DFT-PBEsol predicts that ordered InP0.2Sb0.8 (Cmmm, no. 65) (1 GPa) has an average DOS within approximately ±0.2 eV of the Fermi level of 0.472 states/eV per atom.

SOGGA11 gives CoSb2W (P63/mmc, no. 194) (remark: doubtful) an average DOS within approximately ±0.2 eV of the Fermi level of 0.554 states/eV per atom.

HLE17 predicts that AgBaSbSr (F-43m, no. 216) has a harmonic mean of the directional hole effective masses of 0.263 m_e and an optical transition energy (median) of 1.316 eV.

r2SCAN+rVV10 gives carbon diselenide (P42/mnm, no. 136) (2 GPa) a V/N of 25.0 Å³/atom.

DFT-r2SCAN predicts that O6ScSn2Ta (Fm-3m, no. 225) has a calculated band-gap energy of 2.22 eV.

DFT-HSE06 gives AlCu4Ni2 (R3m, no. 160) ((0001)-plane biaxial strain: -0.8%) a total magnetic moment per atom of 0.17 μB per atom.

DFT-PBEsol predicts that Ti3Mo5 (Pbam) has a V/N of 15.4 Å³/atom.

DFT-PBEsol gives iridium monoboride (Cmcm, no. 63) ((010)-plane biaxial strain: +3%) an average DOS within approximately ±0.2 eV of the Fermi level of 0.110 states/eV per atom, an E_strain of 34.19 meV/atom and an average of the two in-plane principal stresses (tension taken as positive) of 15.71 GPa.

PET-MAD-S 1.6+D3(BJ) (machine-learned potential) gives CdCu2GeS2Te2 (Fmm2, no. 42) a wavenumber of the lowest-lying optical phonon at the Brillouin zone centre (negative if imaginary) of 38.11 cm^-1.

vdW-DF2 predicts that Cu7Sn3 (C2/m, no. 12) (+1.5% [001] uniaxial strain) has an average DOS within approximately ±0.2 eV of the Fermi level of 0.312 states/eV per atom.

DFT-HSE06 gives Cr2PdTe6 (P-31m, no. 162) (8 GPa) a calculated band-gap energy of 0.00 eV.

SevenNet-0 (machine-learned potential) predicts that FeIrMnGa (F-43m) (remark: without LO-TO splitting) has a highest Γ-point phonon frequency of 204 cm^-1.

SevenNet-0 (machine-learned potential) gives ordered KLiSe0.5Te0.5 (P4mm, no. 99) a shear modulus (VRH average) of 10.64 GPa, a VRH Young's modulus of 26.82 GPa, an elastic stiffness coefficient c11 of 37.51 GPa, an elastic stiffness coefficient c12 of 8.04 GPa, an elastic stiffness coefficient c13 of 13.21 GPa and an elastic stiffness coefficient c33 of 25.06 GPa.

DFT-HSE06 predicts that AlCo6Mg5 (Immm, no. 71) (remark: doubtful: the cell isn't fully relaxed) has a calculated band-gap energy of 0.00 eV.

DFT-PBEsol predicts that O9Pb3Ti2Zr (Cmmm, no. 65) (6 GPa) has a V/N of 12.4 Å³/atom.

DFT-PBEsol gives BaMg2Ni3 (P4/mmm) (remark: without LO-TO splitting) a highest Γ-point phonon frequency of 317 cm^-1.

DFT-r2SCAN predicts that Y4CoNi3Sn2 (Cm) (-0.5% biaxial strain in the (010) plane) has an a-axis length of 7.674 Å, a unit-cell parameter b of 7.594 Å, a lattice constant c of 7.145 Å, a ρ of 6.856 g/cc, an average nearest-neighbor distance ⟨dNN⟩ of 2.617 Å and a shortest Sn nearest-neighbour distance of 2.732 Å.

SevenNet-l3i5 (machine-learned potential) predicts that InMg2O6V (R3, no. 146) has an elastic stiffness coefficient c44 of 52.58 GPa, a ν (Hill average) of 0.313, an isotropic aggregate VP of 6.806 km/s, a shear sound speed (polycrystalline) of 3.551 km/s and a Debye temperature from elastic constants of 530.5 K.

SCAN predicts that HgPb3S4 (P-43m, no. 215) has a V/N of 32.9 Å³/atom.

PET-OMat-S (machine-learned potential) predicts that stannite copper zinc germanium sulfide (I-42m, no. 121) has a V/N of 19.0 Å³/atom.

DFT-PBEsol predicts that yttrium tantalate (P-4m2, no. 115) has a harmonic mean of the directional hole effective masses of 1.330 m_e.

MACE-MPA-0+D3(BJ) (machine-learned potential) gives Sb2Se2Te (R-3m, no. 166) a V/N of 27.9 Å³/atom. When Sb2Se2Te (R3m) is measured, the volume is 28.79 Å³/atom (diffraction).

PET-OMat-S (machine-learned potential) gives Na2LiBi3ZrS8 (C2/m) a V/N of 24.6 Å³/atom.

revTPSS predicts that Ta3Cr5 (Cmmm) (-1.5% uniaxial strain along [010]) has an average DOS within approximately ±0.2 eV of the Fermi level of 0.708 states/eV per atom.